Simulation summary

r2SCAN+rVV10 run on hexagonal lanthanum (0001)/CaMg₂Bi₂ (0001) interface finished: shortest distance across = 3.20 Å, interface dipole = 0.189 eV
r2SCAN+rVV10 with HSE06 band edges run on P-4m2 HgCdTe2(100) [zincblende (110)] on Fddd Sc2Te3(001) finished: valence offset (film less substrate) = -0.641 eV, conduction offset (film less substrate) = -0.537 eV
HSE06 + SOC run on In₀.₀₆₂₅Ga₀.₉₃₇₅As₀.₆₈₇₅P₀.₃₁₂₅/InAlP (6.25% In) heterojunction, strained to GaAs (001) finished: electron barrier from the first layer into the second = -0.323 eV, hole barrier from the first layer into the second = 0.768 eV, calculated first layer's gap = 1.47 eV, calculated second layer's gap = 1.92 eV
r2SCAN+rVV10 with HSE06 band edges run on R-3m CuRhO2(10-11) on R3m MoS2(0001) finished: valence offset (film less substrate) = -0.409 eV, conduction offset (film less substrate) = 0.471 eV
r2SCAN run on BaY/hafnium oxide (remark: a learned potential made the glass; this method failed a lab check: effective work function on HfO₂) finished: effective work function = 3.28 eV
r2SCAN+rVV10 with HSE06 band edges run on aluminum phosphide (110) on top of SrCu₂O₂ (101), lattice match 2 finished: valence offset (film less substrate) = -0.0941 eV, conduction offset (film less substrate) = -0.922 eV
r2SCAN+rVV10 run on P4/mmm NbIr(101) on P63/mmc TiSe(10-10) finished: work of separation = 2.57 J/m², shortest distance across = 2.47 Å, contact potential = 0.494 eV
r2SCAN run on B₃Lu [#38] finished: magnetic moment = 0.00 μB/atom
r2SCAN run on OSc₃Zn [#221] finished: energy given off on taking up solid Mg = 0.00 eV per Mg atom, mass that the first step takes up as Mg = 0.0 %
r2SCAN run on AlOSc₃ [#221], partner: Mg(0001) finished: work of adhesion to Mg(0001) by r2SCAN = 1.93 J/m²
r2SCAN+rVV10 run on potassium bromide (100)/BaAu₂O₄ (112) interface finished: shortest distance across = 2.47 Å
r2SCAN+rVV10 run on X2-yttrium orthosilicate [#15] finished: work of adhesion to Mg(0001) by r2SCAN+rVV10 = 0.71 J/m², energy of the interface with Mg(0001) by r2SCAN+rVV10 = 1.28 J/m², wetting ratio with Mg(0001) by r2SCAN+rVV10 = 0.50
r2SCAN+rVV10 with HSE06 band edges run on Pnnm PtGe2(010) on Fm-3m MgO(100) (remark: this method failed a lab check: a barrier's change between two metals on one substrate) finished: electron barrier = 2.61 eV, hole barrier = 4.08 eV
r2SCAN+rVV10 with HSE06 band edges run on cubic cadmium selenide (110) on top of lead sulfide (110), lattice match 3 finished: valence offset (film less substrate) = -0.741 eV, conduction offset (film less substrate) = 0.206 eV
HSE06 run on BiIn₁₅Mg₉N₃₂Sn₇ [#8] finished: calculated band gap = 1.45 eV
r2SCAN+rVV10 with HSE06 band edges run on P-43m Cu3NbSe4(110) on I-42d CuBSe2(101) finished: valence offset (film less substrate) = -0.460 eV, conduction offset (film less substrate) = -0.657 eV
r2SCAN+rVV10 run on lutetium orthovanadate (100)/tin dioxide (110) interface finished: work of separation = 1.60 J/m², shortest distance across = 1.79 Å, interface dipole = -0.609 eV
r2SCAN run on interface between iridium and aluminum phosphide (001) finished: interface energy = 0.680 J/m²
r2SCAN+rVV10 run on barium sulfide (100)/Rb₂PtS₂ (001) interface finished: work of separation = 0.313 J/m², shortest distance across = 3.23 Å, interface dipole = 1.20 eV
r2SCAN+rVV10 run on hexagonal niobium nitride (101̄0)/NbRuSb (110) interface finished: shortest distance across = 2.00 Å, interface dipole = 1.49 eV
r2SCAN+rVV10 run on I4122 CdAs2(110) on P42/mnm MgF2(101) finished: work of separation = 0.382 J/m², shortest distance across = 2.38 Å, interface dipole = 0.481 eV
r2SCAN+rVV10 run on platinum (100)/ZrCoBi (100) interface (remark: this method failed a lab check: work of separation) finished: work of separation = 4.12 J/m²
r2SCAN+rVV10 run on osmium (101̄1)/hexagonal gallium nitride (101̄0) interface finished: shortest distance across = 2.04 Å, interface dipole = 0.905 eV
r2SCAN+rVV10 with HSE06 band edges run on iridium (001) on top of lanthanum indate (001) finished: electron barrier = 1.78 eV
r2SCAN run on Cd3GeO5 [P21] finished: shear modulus = 37 GPa, Young's modulus = 100 GPa
r2SCAN+rVV10 with HSE06 band edges run on LaCu₂ (101̄1) deposited on AlGaN₂ (110) [wurtzite (10-10)], lattice match 2 (remark: this method failed a lab check: a barrier's change between two metals on one substrate) finished: electron barrier = 1.97 eV, hole barrier = 2.42 eV
HSE06 + SOC run on zinc oxide/MgZnO (6.25% Mg) heterojunction, strained to ZnO (0001) finished: electron barrier from the first layer into the second = 0.0955 eV, calculated first layer's gap = 2.47 eV, calculated second layer's gap = 2.61 eV
r2SCAN+rVV10 with HSE06 band edges run on Co₂AlSi₂ (0001) deposited on calcium oxide (100), lattice match 2 (remark: this method failed a lab check: a barrier's change between two metals on one substrate) finished: electron barrier = 1.59 eV, hole barrier = 3.72 eV
r2SCAN run on Ba₃Pt/alumina (remark: a learned potential made the glass; this method failed a lab check: effective work function on HfO₂) finished: effective work function = 3.25 eV
r2SCAN+rVV10 run on palladium thiophosphate (0001)/germanium (111) interface finished: work of separation = 0.223 J/m², shortest distance across = 2.41 Å, interface dipole = 0.371 eV
HSE06 + SOC run on InGaAs (93.75% In)/aluminum arsenide heterojunction, strained to In₀.₄₆Al₀.₅₄As (001) finished: electron barrier from the first layer into the second = 0.785 eV, hole barrier from the first layer into the second = 0.547 eV, calculated first layer's gap = 0.348 eV, calculated second layer's gap = 1.68 eV
r2SCAN run on CoNi [#57] finished: largest atomic moment = 1.98 μB, magnetisation = 1.41 T, size of the spin polarisation at Fermi level = 70 %, lead of parallel spins over the best other order = 68 meV per magnetic atom [measured: Co0.5Ni0.5 (alloy, fcc, Fm-3m): saturation moment per atom = 1.173 μB (298 K); CoNi (alloy, Fm-3m): ordered moment = 1.8 μB (for Co, neutron diffuse scattering)]